Computed values

crystal & symmetry & case & method & remark & result & experiment \\
\hline
SnCdZnO3 & P-3m1 & - & SevenNet-l3i5 (machine-learned potential) & - & Hill shear modulus 20.02 GPa; isotropic Young's modulus in the Voigt–Reuss–Hill (VRH) scheme 57.08 GPa; second-order elastic constant C$_{11}$ 142.6 GPa; second-order elastic constant C$_{12}$ 117.5 GPa; second-order elastic constant C$_{13}$ 106.7 GPa; second-order elastic constant C$_{33}$ 225.9 GPa & - \\
HfV$_{3}$O$_{8}$ & Immm & - & SevenNet-0 (machine-learned potential) & doubtful: the cell and its end members may not have kept one structure & mixing energy relative to VO$_{2}$ and HfO$_{2}$ in the P42/mnm structure 20.02 meV/atom & - \\
Sn7C & Pmm2 & - & r2SCAN & without LO-TO splitting & highest Γ-point phonon frequency 498 cm^-1 & - \\
NaCuGaBO$_{4}$ & I-4 & - & HSE06 & - & atomic volume 10.1 Å^3/atom & - \\
Ca$_{2}$Cu$_{2}$PAs & P-6m2 & [1-100] axis strained uniaxially by +1.6% & r2SCAN & - & atomic volume 19.2 Å^3/atom & - \\
Co2HfSi2 & I4/mmm & +1% biaxial strain in the (110) plane & HSE06 & without LO-TO splitting & highest Γ-point phonon frequency 514 cm^-1 & - \\
Ag$_{2}$SnGeTe$_{4}$ & Fmm2 & - & r2SCAN & - & atomic volume 32.6 Å^3/atom & - \\
SrRu$_{2}$S$_{4}$O$_{2}$ & C2 & (001) plane strained biaxially by -1% & r2SCAN+SOC & - & density of states N(E) averaged over approximately E$_{F}$ ± 0.2 eV 0.506 states/eV per atom; strain energy per atom 1.994 meV/atom; half-trace of the in-plane stress tensor (compression negative) -1.681 GPa & - \\
MoRu & Pmma & - & r2SCAN & - & density 11.23 g cm⁻³; mean distance to the closest neighbouring atom 2.675 Å; cell parameter a 4.378 Å; unit cell dimension b 2.815 Å; unit cell dimension c 4.725 Å; mean distance d$_{avg}$ of the 12 nearest atoms from the Ru site 2.745 Å & - \\
ZrPbO$_{4}$ & I-4m2 & - & AK13 & doubtful & hole effective mass (harmonic mean over directions) 1.445 m0 & - \\
MgZnSe$_{2}$ & Pmma & - & r2SCAN & - & lowest optical phonon frequency at Γ (imaginary shown as negative) 36.41 cm^-1; direction-averaged lattice contribution to the thermal conductivity at 300 K 3.550 W m⁻¹ K⁻¹; direction-averaged lattice contribution to the thermal conductivity at 300 K with every element isotopically pure 3.632 W m⁻¹ K⁻¹ & - \\
Fe$_{5}$Co & Cmmm & lattice parameters set to Fe$_{5}$Ir values & PBEsol+DMFT & - & long-time d-shell moment in the paramagnet (maximum over sites) 2.228 Bohr magnetons; largest instantaneous d-electron local moment 2.590 Bohr magnetons & - \\
AgCd$_{2}$GaTe$_{4}$ & I-42m & (001) plane strained biaxially by +0.5% & PET-OMAD-S (machine-learned potential) & - & lowest optical phonon frequency at Γ (imaginary shown as negative) 37.34 cm^-1 & - \\
Mg2PbGePAs3 & P1 & - & PET-OMAD-S (machine-learned potential) & - & lowest optical phonon frequency at Γ (imaginary shown as negative) 49.70 cm^-1 & - \\
Ta$_{4}$Cu$_{3}$AgAl$_{4}$ & P2/m & - & r2SCAN & - & avg. distance from Cu to its 6 NNs 2.481 Å; avg. distance from Ag to its 6 NNs 2.534 Å & - \\
Hg$_{7}$S$_{3}$SeTe$_{3}$ & R3m & - & r2SCAN & - & enthalpy of formation -0.18 eV per atom & - \\
ScGa$_{2}$AlO$_{6}$ & R-3 & - & PBEsol & - & calculated direct gap E$_{g}$,dir 3.850 eV & - \\
CaMgLaAg & F-43m & - & r2SCAN+rVV10 & - & atomic volume 28.1 Å^3/atom & - \\
GaPSe4 & P-42c & - & HSE06+D3 & - & calculated band-gap energy 2.53 eV & - \\
HfSn2S6 & P-31m & - & DD-RSH-CAM & - & calculated band-gap energy 1.78 eV & - \\
Mg$_{2}$Cd$_{3}$S$_{4}$Se & Imm2 & - & r2SCAN & - & calculated band-gap energy 2.14 eV & - \\
TaZrN & P4/nmm & - & PET-OMAD-S (machine-learned potential) & - & second-order elastic constant C$_{44}$ 55.48 GPa; Poisson's ratio (Voigt–Reuss–Hill average) 0.307; longitudinal wave velocity of the polycrystalline aggregate 4.816 km/s; aggregate shear-wave velocity V$_{S}$ 2.542 km/s; θ$_{D}$^el 346.6 K & - \\
YCrF$_{6}$ & R-3 & (0001) plane strained biaxially by -1.5% & PBE0 & - & highest spin moment of any atom 2.576 Bohr magnetons; strain energy per atom 0.839 meV/atom; half-trace of the in-plane stress tensor (compression negative) -0.376 GPa & - \\
MnWV$_{4}$ & F-43m & - & MACE-MPA-0 (machine-learned potential) & without LO-TO splitting & highest Γ-point phonon frequency 216 cm^-1 & - \\
TaNi5 & P-62m & -4.5% uniaxial strain along [0001] & HSE06 & without LO-TO splitting & highest Γ-point phonon frequency 337 cm^-1 & - \\
PdAuO$_{2}$ & R-3m & lattice parameters set to PdGaO$_{2}$ values & r2SCAN & - & ρλ perpendicular to the c-axis 11.30 10⁻¹⁶ Ω m²; c-axis resistivity scaling figure of merit (ρ$_{0λ}$) 4.482 10⁻¹⁶ Ω m² & - \\
Mg$_{2}$GaBiO$_{6}$ & R3 & (10-10) plane strained biaxially by -1.5% & r2SCAN & without LO-TO splitting & highest Γ-point phonon frequency 658 cm^-1 & - \\
Zn$_{2}$ZrO$_{4}$ & Imma & - & rigid-ion Morse (force field) & - & compression modulus 161 GPa & - \\
orthorhombic BaSi$_{2}$ & Pnma & - & r2SCAN & - & atomic volume 29.5 Å^3/atom & volume 29.03 Å³/atom (diffraction) \\
YZrInGa & P4mm & - & SevenNet-l3i5 (machine-learned potential) & - & compression modulus 82 GPa & - \\
BAl$_{4}$As$_{4}$Sb & Imm2 & - & PET-OMAD-S (machine-learned potential) & - & θ$_{D}$^el 353.9 K & - \\
Y$_{3}$Sc$_{2}$GaN$_{6}$ & P4/mmm & lattice parameters set to Y$_{3}$Sc$_{2}$InN$_{6}$ values & HSE06 & - & calculated band-gap energy 1.24 eV & - \\